Task: estimate the PBE result for triclinic BP₅RuSi₂ [P1].
Answer: crystal density 3.86 g/cm3, signed distance to the hull of all other phases (positive above) 26 meV per atom and cohesive energy Ec 4.78 eV/atom

Q: What does r2SCAN+U give for orthorhombic calcium iron oxide CaFe₄O₆ [Cmcm]?
A: The formation enthalpy is -1.90 eV/atom.

Q: What does r2SCAN give for tetragonal sodium gallium aluminum carbide Na₂GaAlC₂ [P4̄m2]?
A: The crystal density is 3.43 g/cm3, the signed distance to the hull of all other phases (positive above) is 409 meV per atom and the cohesive energy Ec is 3.68 eV/atom.

Q: What does r2SCAN+rVV10 give for monoclinic As₂SSe [P2₁]?
A: The crystal density is 4.14 g/cm3, the signed distance to the hull of all other phases (positive above) is 20 meV per atom and the cohesive energy Ec is 3.09 eV/atom.

Q: What does r2SCAN give for orthorhombic uranium osmium carbide U₂Os₂C [Pmmm]?
A: The B0 is 191 GPa.

Q: What does rev-vdW-DF2 give for orthorhombic lead lutetium copper selenide PbLuCuSe₃ [Cmcm]?
A: The crystal density is 8.10 g/cm3 and the signed distance to the hull of all other phases (positive above) is -13 meV per atom.
When PbLuCuSe3 (orthorhombic) is measured, the density is 8.09 g/cm³ (calculated from X-ray cell).

Q: What does r2SCAN give for tetragonal CaCdBi₂ intermetallic [I4/mmm]?
A: The B0 is 37 GPa.

Q: What does r2SCAN+rVV10 give for RbAuTe2 [P4/mbm]?
A: The crystal density is 6.42 g/cm3, the signed distance to the hull of all other phases (positive above) is -23 meV per atom and the cohesive energy Ec is 3.01 eV/atom.

Task: estimate the HSE06 result for CuPt-ordered AsGa₂P [R3m].
Answer: theoretical Eg 1.86 eV
As measured, AsGa2P (alloy, F-43m) has a band gap of 2.0 eV (300 K).

Task: estimate the r2SCAN result for monoclinic rubidium gadolinium fluoride Rb₃GdF₆ [P2₁/c].
Answer: theoretical Eg 6.22 eV

Task: estimate the r2SCAN result for tetragonal B₂TeV₅ [I4/mcm].
Answer: theoretical Eg 0.00 eV

Task: estimate the r2SCAN result for beta-O₈P₂Pb₃ [R3̄m].
Answer: formation enthalpy -2.05 eV/atom
Measurements on O8P2Pb3 (C2/c) find a formation enthalpy of -620.3 kcal/mol (single crystal, 298 K).

Task: estimate the r2SCAN+D4 result for monoclinic gold tantalum chloride AuTaCl₇ [C2] (no spin).
Answer: theoretical minimum direct band gap 1.57 eV

Task: estimate the r2SCANh result for monoclinic rubidium gold oxide RbAuO₂ [C2/c].
Answer: formation enthalpy -0.84 eV/atom

Task: estimate the DD-RSH-CAM result for MgSO4 [Cmcm].
Answer: theoretical smallest vertical gap relative to the band gap Eg, both from DD-RSH-CAM 0.10 eV

Task: estimate the r2SCAN result for Be11Al2C7 [R3m].
Answer: formation enthalpy -0.23 eV/atom